Tl4GeO4 (P-42_1c) by r²SCAN => theoretical smallest valence-to-conduction band separation at the same k-point 2.22 eV
NH4Cl3 (Pnma) by HSE06 => theoretical smallest valence-to-conduction band separation at the same k-point 4.13 eV
Cs2As3 (Fmmm) by r²SCAN+rVV10 => theoretical smallest valence-to-conduction band separation at the same k-point 0.66 eV
Y3AlS6 (R3) by r²SCAN => theoretical smallest valence-to-conduction band separation at the same k-point 2.78 eV
K2O2 (dipotassium peroxide) (Immm) by HSE06 => theoretical smallest valence-to-conduction band separation at the same k-point 4.13 eV
cubic trisodium bismuthide by HSE06 => theoretical smallest valence-to-conduction band separation at the same k-point 0.18 eV [measured: Na3Bi (P63/mmc): band gap = 0.36 eV (film, 1 layer, 5 K, scanning tunnelling spectroscopy)]
BaLaSbSe (F-43m) by HSE06 => theoretical smallest valence-to-conduction band separation at the same k-point 0.76 eV
GaF2 (Pc) by r²SCAN+D4 => theoretical smallest valence-to-conduction band separation at the same k-point 3.66 eV
RbAu (rubidium auride) (Pm-3m) by HSE06 => theoretical smallest valence-to-conduction band separation at the same k-point 1.62 eV
SnSe (Pnma) by HSE06+D3 => theoretical smallest valence-to-conduction band separation at the same k-point 0.74 eV, volumetric mass density 6.53 g/cc, energy above the lowest-energy combination of other phases -118 meV/atom [measured: smallest direct gap = 1.3 eV, density = 6.179 g/cm³ (273 K)]
SbSBr (antimony sulfide bromide) (Pmmn) by HSE06 => theoretical smallest valence-to-conduction band separation at the same k-point 1.15 eV [measured: SbSBr (Pnma): optical gap = 2.2 eV (approximate, light absorption)]
famatinite Cu3SbS4 (I-42m) by HSE06 => theoretical smallest valence-to-conduction band separation at the same k-point 0.83 eV, volumetric mass density 4.64 g/cc, energy above the lowest-energy combination of other phases -39 meV/atom [measured: band gap = 0.74 eV (famatinite, 298 K), density = 4.66 g/cm³ (famatinite, calculated from X-ray cell)]
Rb2PtP2 (Cmcm) by HSE06 => theoretical smallest valence-to-conduction band separation at the same k-point 1.54 eV
Zn4Al4Mo3O16 (P6_3mc) by HSE06 => theoretical smallest valence-to-conduction band separation at the same k-point 3.08 eV
BPSe4 (I222) by HSE06 => theoretical smallest valence-to-conduction band separation at the same k-point 1.69 eV
SrAg2GeS4 (I222) by HSE06 => theoretical smallest valence-to-conduction band separation at the same k-point 1.61 eV